DFT results

crystal; space group; case; functional; remark; result; observed
tetragonal MgNi4Ag4; I4/mmm; -; EAM (force field); -; "G_Hill 35.06 GPa; Young's modulus (Voigt–Reuss–Hill average) 95.21 GPa; elastic stiffness constant C11 168.3 GPa; elastic stiffness constant C12 66.99 GPa; elastic stiffness constant C13 98.74 GPa; elastic stiffness constant C33 139.2 GPa"; -
hexagonal MgYbGa4(11-20); P-6m2; 4.4 Å thin film; PBEsol; -; electronic density of states near the Fermi level (within about 0.2 eV) 0.809 states/eV per atom; -
L21 TiCo2Al(110); -; 6.1 Å thin film; WC; -; magnetization M 0.00 μB/atom; -
orthorhombic WMoS2Se2; Pmn2_1; point defect Ta_W, 1 of 4 replaced; rVV10; -; "calculated largest Eg near the Fermi energy 0.492 eV; calculated HOMO-LUMO gap 0.000 eV"; WMoS2Se2 (alloy, P63/mmc): optical gap = 1.74 eV (nanostructure, UV-Vis absorbance)
triclinic Sc6Ge2PS3; P-1; point defect O_S (site 1 of 2), 1 of 9 replaced; r2SCAN; -; substitutional energy -0.38 eV; -
ZrNiGe half-Heusler; -; -; HSE06; -; "calculated smallest valence-to-conduction band gap at the same k-point 1.437 eV; reciprocal of the direction-averaged inverse hole effective mass 0.484 m_0"; -
orthorhombic strontium orthostannate (Sr2SnO4); Cmce; (110) surface, 10.4 Å thin film; HISS; doubtful: it includes the strain energy of another functional's geometry; surface energy 1.35 J/m2; -
orthorhombic IrCoRhAl4; Amm2; -; r2SCAN; -; "electronic density of states near the Fermi level (within about 0.4 eV) 0.385 states/eV per atom; G_Hill 91.08 GPa; Young's modulus (Voigt–Reuss–Hill average) 233.6 GPa; mixing enthalpy with respect to Cmmm IrRh2Al4 and Cmmm IrCo2Al4 5.356 meV/atom; VRH Poisson's ratio 0.283; longitudinal wave velocity of the polycrystalline aggregate 6.219 km/s"; -
tetragonal AgCuHgGeSe4; I-4; point defect V_Se^{0}, 32-atom cell, μi = μi(pure element); r2SCAN+SOC; doubtful: it includes the strain energy of another functional's geometry; E_f 1.68 eV; -
GdTe2; P4/nmm; (100) surface, 6.6 Å film; HISS; doubtful: it includes the strain energy of another functional's geometry; surface energy 0.70 J/m2; -
AgNbO3; P21/c; -; r2SCAN; -; electron band mass 0.59 m_0; -
LaYCu2Hf4N8; Amm2; -; HSE06; -; incompressibility 206 GPa; -
Ru2Ni3Al5; Cmmm; (100) surface, 4.1 Å film; r2SCAN+rVV10; doubtful: it includes the strain energy of another functional's geometry; surface energy 2.46 J/m2; -
tetragonal NbGa(001); I4_1/amd; 9.8 Å thin film; HSE06; -; electronic density of states near the Fermi level (within about 0.2 eV) 0.236 states/eV per atom; -
monoclinic Ga5PAs2Sb2(010); Cm; 6.1 Å thin film; HSE06; -; IP 5.32 eV; -
tetragonal yttrium pyrogermanate; -; -; PBEsol; -; cell volume per atom 13.0 Å³ per atom; volume = 13.01 Å³/atom (295 K, diffraction)
HgB2C8N8; P-3m1; sheet, 2 layers; mTASK; -; electron affinity 4.41 eV; -
CoCu5Al4; C2/m; (010) surface, 4.0 Å film; PBEsol+DMFT; -; "max. long-lived d moment (PM state) 0.910 Bohr magnetons; largest equal-time local magnetic moment of any d shell 1.529 Bohr magnetons; m*/m_band 1.852"; -
orthorhombic strontium peroxide (SrO2); Cmcm; point defect Lu_Sr, 1 of 12 replaced; r2SCAN; -; "net spin magnetic moment per cell 1 Bohr magnetons; largest local spin magnetic moment μ_spin 0.488 Bohr magnetons"; -
ZrPtSSe3; Cm; -; rVV10; -; lowest ω_opt(Γ) (< 0 if imaginary) 75.30 cm^-1; -
tetragonal ordered BeSe0.5Te0.5(110); I-42d; 11.4 Å thin film; HSE03; doubtful: it includes the strain energy of another functional's geometry; surface energy 0.46 J/m2; -
AgPSe; Pnma; (100) surface, 6.1 Å film; HISS+SOC; doubtful: it includes the strain energy of another functional's geometry; surface energy 0.19 J/m2; -
NaSnGaF6; P312; neutral Cu interstitial, 27-atom cell, from the pure elements; HSE06; -; E_f 2.96 eV; -
monoclinic ordered TiSi0.75Ge0.25; P2/m; -; PBEsol; -; E_form -0.60 eV/atom; -